Computed values

| compound | symmetry | system | method | remark | maximum zone-center phonon frequency (no LO-TO splitting) [cm⁻¹] | expt. |
|---|---|---|---|---|---|---|
| rutile TiO2 | P4_2/mnm | +1.5% (001) biaxial strain | DFT-LDA | without LO-TO splitting | 788 | unstrained TiO2 (rutile, P42/mnm): highest zone-centre phonon = 826 cm⁻¹ (Raman) |
| WFeB8 | C2/m | - | PET-OMat-S (machine-learned potential) | without LO-TO splitting | 887 | - |
| CdSe | Fm-3m | +1.2% axial strain in the [111] direction | PET-OMat-S (machine-learned potential) | without LO-TO splitting | 78 | unstrained CdSe (wurtzite, P63mc): zone-centre TO phonon = 169.1 cm⁻¹ (A1, Raman) |
| rock-salt AgBr | - | +0.5% (111) biaxial strain | GFN1-xTB (tight binding) | without LO-TO splitting | 65 | unstrained AgBr (Fm-3m): highest zone-centre phonon = 85 cm⁻¹ (25 K, far-infrared reflection) |
| RuB2 | Pmmn | +2% uniaxial strain along [001], other dimensions held | DFT (r2SCAN) | without LO-TO splitting | 832 | - |
| TiIrO4 | Cmmm | -2% axial strain in the [001] direction | MACE-MPA-0 (machine-learned potential) | without LO-TO splitting | 661 | - |
| WSeTe | - | two-dimensional crystal, ε_biax = +1% in plane | r2SCAN+D3(BJ) | without LO-TO splitting | 281 | - |
| TaNb3C3 | R3m | - | DFT (PBE) | without LO-TO splitting | 667 | - |
| NaAuTe | P6_3/mmc | -1% axial strain in the [0001] direction | DFT (PBE) | without LO-TO splitting | 133 | - |
| Zn2SeS | P3m1 | -2% axial strain in the [11-20] direction | DFT (PBEsol) | without LO-TO splitting | 332 | - |
| MgB2F8 | P-3m1 | - | PBE+D3(BJ) | without LO-TO splitting | 1210 | - |
| Hf3ZrO8 | Amm2 | +3% uniaxial strain along [001], other dimensions held | DFT (PBEsol) | without LO-TO splitting | 687 | - |
| MoTi4V2N7 | R3m | - | SevenNet-l3i5 (machine-learned potential) | without LO-TO splitting | 648 | - |
| CaHBr | P4/nmm | +2% biaxial strain in the (001) plane, other dimensions held | revPBE+D3(BJ) | doubtful: it relaxed to a cell whose proportions differ from the given one's by over 8%; without LO-TO splitting | 987 | - |
| MgIn | P4/mmm | +2% (110) biaxial strain | AM05 | without LO-TO splitting | 204 | - |
| PbSi2C3 | P3m1 | under an applied pressure of 6 GPa | DFT (PBE) | without LO-TO splitting | 901 | - |
| NbP | I4_1md | -1% (110) biaxial strain | DFT (PBEsol) | without LO-TO splitting | 398 | unstrained NbP (I41md): highest zone-centre phonon = 391 cm⁻¹ (single crystal, Raman at room temperature) |
| InSb | - | +2% (111) biaxial strain, out-of-plane dimension fixed | DFT (PBE) | without LO-TO splitting | 159 | unstrained InSb (zinc blende, F-43m): highest zone-centre phonon = 180 cm⁻¹ (Raman spectroscopy) |
| Fe2CoNi | P4/mmm | in the unit cell of Fe2CoPd | EAM (force field) | without LO-TO splitting | 234 | - |
| BiScO3 | P4mm | under an applied pressure of 8 GPa | DFT (PBEsol) | without LO-TO splitting | 678 | - |
| NbMoAl10 | P312 | - | PET-OMat-S (machine-learned potential) | without LO-TO splitting | 373 | - |
| YScAlN3 | P3m1 | - | DFT (PBEsol) | without LO-TO splitting | 660 | - |
| Sc8InGaAl2N12 | P-1 | -4.5% (001) biaxial strain | DFT (PBE) | without LO-TO splitting | 747 | - |
| HgZnTe2 | R3m | +1% (0001) biaxial strain | PET-OMAD-S (machine-learned potential) | without LO-TO splitting | 173 | - |
| MoSeTe | - | two-dimensional crystal | SevenNet-0 (machine-learned potential) | without LO-TO splitting | 281 | - |
| Hg4Te3Se | P-43m | - | Stillinger-Weber (force field) | without LO-TO splitting | 198 | - |
| MgO | F-43m | - | DFT (PBE) | without LO-TO splitting | 478 | MgO (rocksalt, Fm-3m): highest zone-centre phonon = 396 cm⁻¹ (single crystal, 300 K, infrared spectroscopic ellipsometry) |
| B1 ScSe | - | +0.8% axial strain in the [111] direction | MACE-MPA-0 (machine-learned potential) | without LO-TO splitting | 192 | - |
| Al3AsSb2 | Imm2 | - | DFT (PBE) | without LO-TO splitting | 332 | - |
| TiSiC2 | P3m1 | +1.6% (11-20) biaxial strain | DFT (PBEsol) | without LO-TO splitting | 707 | - |
| Bi3Sb | R3m | +1% (0001) biaxial strain | PET-OMAD-S (machine-learned potential) | without LO-TO splitting | 124 | - |
| Ga5AlP6 | C222 | - | DFT (PBEsol) | without LO-TO splitting | 441 | - |